Computed values

## (112̄0)-oriented WZ AlAs surface, slab thickness = 6.0 Å
PBEsol results
CBM depth below vacuum: 4.53 eV
observed: AlAs (zincblende, F-43m): electron affinity 3.5 eV (298 K)

## β-GaSe, freestanding sheet, 3-layer slab
HSE06@PBE results
computed energy band gap: 1.97 eV
observed: GaSe (P63/mmc): band gap 2.3 eV (film, 3 layers, 77 K, scanning tunnelling spectroscopy)

## (001)-oriented alpha-NaHg surface, slab thickness = 8.0 Å
PBEsol results
remark: doubtful: it includes the strain energy of another functional's geometry
surface energy per unit area: 0.32 J/m2

## tetradymite-type Sb₂SeTe₂ (R3̄m, no. 166), freestanding sheet, 2-layer slab
HSE06 results
CBM depth below vacuum: 4.31 eV